DFT results

Ta2NbTe4 (Pm) / DFT-PBEsol / theoretical energy band gap 0.00 eV
ScGa2YN4 (Pmm2) / MACE-MPA-0 (machine-learned potential) / V/N 14.0 Å³/atom
As4In2MgSn (Fmm2, #42) / CAM-B3LYP / theoretical energy band gap 3.19 eV
RhGe (Pnma) / PET-MAD-S 1.6 (machine-learned potential) / V/N 15.3 Å³/atom; vs experiment: volume = 15.01 Å³/atom (diffraction)
Mo2IrGe2 (P4/mbm) / MACE-MPA-0 (machine-learned potential) / lowest optical phonon frequency at Γ (imaginary shown as negative) -46.89 cm^-1
CdMnTe2 (Cm, #8), +2% biaxial strain in the (001) plane / DFT-PBEsol / V/N 32.4 Å³/atom
As8Au4BaSr5Zn4 (C2/m, #12), at 1.5 GPa / DFT-r2SCAN / longest Au–X distance (X = first-shell neighbor) 2.557 angstrom / volumetric strain -2.506 %
O5PbSr4 (I4, #79) / SevenNet-0 (machine-learned potential) / Hill-averaged shear modulus GH 41.28 GPa / VRH Young's modulus 104.8 GPa / stiffness matrix element C11 133.5 GPa / stiffness matrix element C12 52.53 GPa / stiffness matrix element C13 45.02 GPa / stiffness matrix element C33 128.5 GPa
N5Ta4 (I4/m, #87), -4.5% uniaxial strain along [100], other dimensions held / DFT-r2SCAN (remark: doubtful) / energy difference ΔE with respect to the unstrained lattice 48.72 meV/atom
Cu2Se2Sr (P-3m1, #164) / DFT-PBEsol / mass density 6.072 g/cm^3 / mean distance to the closest neighbouring atom 2.584 angstrom / lattice constant a 4.116 angstrom / unit-cell edge length c 6.945 angstrom / Cu-site bond length averaged over the 4 nearest neighbours 2.474 angstrom
As2CV2 (R-3m, #166), -1.5% biaxial strain in the (0001) plane / rev-vdW-DF2 / energy difference ΔE with respect to the unstrained lattice 6.265 meV/atom / half-trace of the in-plane stress tensor (compression negative) -4.255 GPa
Mn3O8S (P2, #3) / DFT-r2SCAN (remark: not the ground state) / D(E) averaged from about 0.4 eV below to about 0.4 eV above EF 0.158 states/eV per atom / DOS spin polarization near EF 99.99 % / max. atomic spin moment ms 3.761 μB
AgW (Pm-3m, #221), at 3 GPa / DFT-r2SCAN / V/N 16.1 Å³/atom
Br5ClCrCs2 (I4mm, #107), +2.4% biaxial strain in the (001) plane / AM05 / theoretical energy band gap 0.00 eV
EuNiGe3 (I4mm) / DFT-PBEsol / mass density 7.971 g/cm^3 / mean distance to the closest neighbouring atom 2.480 angstrom / lattice constant a 4.288 angstrom / unit-cell edge length c 9.711 angstrom / Ni-site bond length averaged over the 5 nearest neighbours 2.335 angstrom; vs experiment: a = 4.339, c = 9.887 Å (BaNiSn3 type, polycrystal)
Co4Fe8Ge3Sn (P-43m, #215) / AM05 / theoretical energy band gap 0.00 eV
Nb2ReSe8Sn (Cm, #8), +2.25% uniaxial strain along [010] / r²SCAN+rVV10 / V/N 23.0 Å³/atom
Ti5VSn2O2 (Amm2), at 9 GPa / PET-OMat-S (machine-learned potential) (remark: doubtful: it relaxed to a cell whose proportions differ from the given one's by over 8%) / V/N 14.2 Å³/atom
Ba2PbS4Sr (P2/m, #10) / GLLB-SC (remark: doubtful) / conduction-band effective mass 0.54 m₀
CaHfN2O8 (P-3, #147), on the lattice of SrHfN2O8 / DFT-r2SCAN / theoretical min. direct gap 4.389 eV
L10 MnGa (P4/mmm), +2% uniaxial strain along [110] / DFT (LDA) (remark: not the ground state) / D(E) averaged from about 0.4 eV below to about 0.4 eV above EF 1.249 states/eV per atom / max. atomic spin moment ms 2.740 μB
SiC (P3m1) / non-SCC DFTB (tight binding) / relative energy E_rel (reference: P63mc structure) 1.12 meV/atom
GaInK2Te4 (I-4, #82), I-4 order with 33% unlike pairs / MS-PBEl (remark: doubtful: it includes the strain energy of another functional's geometry) / E_f -0.71 eV per atom
Cs2H5In (P4/mmm, #123) / DFT (LDA) / conduction-band effective mass 0.38 m₀
Hg2MgPb3Te6 (Cmmm, #65), at 4 GPa / DFT-r2SCAN / longest Te–X distance (X = first-shell neighbor) 3.167 angstrom / volumetric strain -7.346 %
PdNiInSn (P4mm), -1.2% uniaxial strain along [001] / DFT (LDA) / D(E) averaged from about 0.2 eV below to about 0.2 eV above EF 0.381 states/eV per atom / avg. Fermi velocity vF 6.660 10⁵ m/s
Ag3Ir3Ru2 (Pmm2, #25), on the lattice of Ru2Co3Ag3 / HSE12 / theoretical energy band gap 0.00 eV
Mn13Sn3 (Pm-3m, #221) / PET-OMat-S (machine-learned potential) / E_f 0.12 eV per atom
Cd3PbSe4 (Pm-3m), on the lattice of Cd3PbS4 / PET-MAD-S 1.6 (machine-learned potential) / K0 98 GPa
Ag2BaSe4Sn (P-42c, #112) / BLYP (remark: doubtful: the cell's symmetry or starting geometry may have kept it from a lower structure) / theoretical energy band gap 0.00 eV; vs experiment: Ag2BaSe4Sn (I222): band gap = 1.42 eV (298 K, diffuse reflectance)
Cs2F4InK (Cm, #8) / DFT-PBEsol / Hill-averaged shear modulus GH 6.41 GPa / VRH Young's modulus 17.23 GPa / Poisson's ratio (Hill) 0.344 / longitudinal wave speed cL in a polycrystal 2.523 km/s / transverse sound velocity vt of the polycrystalline aggregate 1.230 km/s
CaO6Ta2 (P4/mmm, #123), on the lattice of SrTa2O6 / MACE-MPA-0 (machine-learned potential) / K0 177 GPa